1. PrSn$_{2}$ (Cmmm): MACE-MPA-0 (machine-learned potential) (remark: doubtful: it relaxed to a cell whose proportions differ from the given one's by over 8%) V/N 28 Å^3/atom
2. MgZrN$_{2}$ (I4$_{1}$/amd): r2SCAN+rVV10 V/N 11 Å^3/atom
3. silver(I) fluoride (AgF) (P6$_{3}$/mmc): r2SCAN+SOC V/N 14 Å^3/atom [measured: AgF (Fm-3m): volume 14.89 Å³/atom (diffraction)]
4. Cd$_{3}$Zn$_{2}$HgO$_{6}$ (C2/m): PBEsol+D3 V/N 12 Å^3/atom